Formula & Symmetry & System & Functional & Remark & Result & experiment \\
\hline
ordered CdS$_{0.25}$Se$_{0.75}$ & R3m & -1% biaxial strain in the (0001) plane & HSE06 & - & calculated band-gap energy 1.5 eV & - \\
LiCsTeBr$_5$Cl & P1 & - & LDA & - & formation energy from the elements -1.3 eV per atom & - \\
MgCdZn2O4 & I-4m2 & +3% biaxial strain in the (001) plane & r2SCAN+D3(BJ) & - & calculated minimum vertical band gap 2.530 eV & - \\
Fe2Ga2S5 & P-3m1 & - & r2SCAN & not the ground state & largest single-site spin moment (m$_{max}$) 3.543 μ_B & - \\
Pd$_2$YAs$_2$ & P-3m1 & - & r2SCAN & - & electrical resistivity at 300 K 29 μΩ cm & - \\
CeHg & Pm-3m & - & HSE06 & - & net magnetic moment μ 0.7 Bohr magnetons per atom & - \\
ZrTi2W & P4/mmm & - & PET-OMat-S (machine-learned potential) & - & mean atomic volume 18 A^3/atom & - \\
MoBi$_2$O$_6$ & I-42m & - & HSE06 & - & calculated band-gap energy 3.9 eV & MoBi2O6 (aurivillius, Pca21): band gap = 2.7 eV \\
ordered Sc$_{0.5}$Al$_{0.5}$N & C2/m & - & PBEsol & - & bulk modulus 184 GPa & - \\
BiRbTe$_2$ & R-3m & - & B1WC & - & calculated band-gap energy 1.7 eV & - \\
HgBeS$_2$ & Cm & -0.75% biaxial strain in the (001) plane & r2SCAN+D3(BJ)-ATM & - & mean electronic dielectric constant ε$_∞$ 6.747; mean long-wavelength refractive index 2.598 & - \\
Ga$_2$Al$_2$LuN$_5$ & R3m & - & HSE06 & - & calculated band-gap energy 3.4 eV & - \\
ordered CuInSe$_{0.5}$S$_{0.5}$Te & C2 & - & MACE-MPA-0+D3(BJ) (machine-learned potential) & without LO-TO splitting & highest-frequency Γ mode without LO–TO splitting 280 cm-1 & - \\
In5P2As2Sb & R3m & - & PBEsol & - & elastic stiffness coefficient c$_{44}$ 22.86 GPa; Poisson's ratio (Hill) 0.301; Vickers hardness H$_V$ from an empirical formula 3.870 GPa; longitudinal wave speed c$_L$ in a polycrystal 4.105 km/s; polycrystalline shear wave velocity 2.192 km/s; Debye temperature derived from elastic moduli 239.3 K & - \\
ZrAg$_3$NaS$_4$ & P-43m & - & r2SCAN & - & min. optical phonon freq. at Γ (imag. as negative) 37.47 cm-1; mean electronic dielectric constant ε$_∞$ 4.760; mean long-wavelength refractive index 2.182; signed birefringence (n$_ε$ − n$_ω$) 0.000 & - \\
MnP-type WP & Pnma & +1.5% biaxial strain in the (001) plane & PBEsol & - & density of states within about 0.2 eV of the Fermi energy 0.405 states/eV per atom; ΔE vs. the undeformed cell 6.460 meV atom⁻¹; average in-plane stress (σ$_{xx}$ + σ$_{yy}$)/2 (tensile > 0) 4.679 GPa & - \\
ordered Mg$_{0.5}$Zn$_{0.5}$O & P-6m2 & +2% biaxial strain in the (10-10) plane & PBEsol & - & calculated minimum vertical band gap 1.803 eV & Mg0.5Zn0.5O (alloy, P63mc): band gap = 4.5 eV (film) \\
Cs3KLi4O4 & P1 & - & r2SCAN & - & hole effective mass m$_h$* harmonically averaged over directions 3.883 m0 & - \\
SrSc2O4 & Ama2 & - & r2SCAN & - & min. optical phonon freq. at Γ (imag. as negative) -54.06 cm-1; mean electronic dielectric constant ε$_∞$ 3.264; mean long-wavelength refractive index 1.807 & - \\
NbReS3Se & P3m1 & - & LDA (VWN) & - & net magnetic moment μ 0.0 Bohr magnetons per atom & - \\
cubic YOF & F-43m & - & optB88-vdW & - & min. optical phonon freq. at Γ (imag. as negative) 254.1 cm-1 & - \\
ordered Mg$_{0.5}$Hg$_{0.5}$SiP$_2$ & I-4 & - & MN15-L & - & hole effective mass m$_h$* harmonically averaged over directions 0.739 m0 & - \\
Sr2SnPbBr8 & C2/m & - & LDA & - & formation energy from the elements -2.0 eV per atom & - \\
wurtzite ZnS & - & +0.75% shear strain between [0001] and [1-100] & SG4 & - & ΔE vs. the undeformed cell 0.101 meV atom⁻¹; shear stress σ$_s$ 0.204 GPa & - \\